B2 MgTl: theory against experiment

Volume. Calculations give 23.5 Å³/atom with r²SCAN+rVV10, 26.82 Å³/atom with RPBE, 24.3 Å³/atom with WC, 23.94 Å³/atom with r2SCAN meta-GGA, 23.96 Å³/atom with PET-MAD-S 1.6 (machine-learned potential), 23.78 Å³/atom with AM05, 23.53 Å³/atom with PET-OMAD-S (machine-learned potential), 22.7 Å³/atom with DFT-LDA, 25.02 Å³/atom with GGA-PBE and 23.67 Å³/atom with GGA-PBEsol. Experiment gives 23.88 Å³/atom (diffraction).

Band gap. Calculations give 0.00 eV with AM05, 0.00 eV with RPBE, 0.00 eV with r2SCAN meta-GGA, 0.00 eV with r²SCAN+rVV10, 0.00 eV with WC, 0.00 eV with LDA (VWN), 0.00 eV with DFT-LDA, 0.00 eV with GGA-PBEsol, 0.00 eV with AM05+SOC and 0.00 eV with GGA-PBE. Measurements give 0 eV (a metal, no gap).

Superconducting temperature. Calculations give 1.7 K with isotropic Eliashberg theory in PBEsol and 1.7 K with anisotropic Eliashberg theory in PBEsol. In the lab it is 2.75 K and 2.7 K (half of normal resistance lost).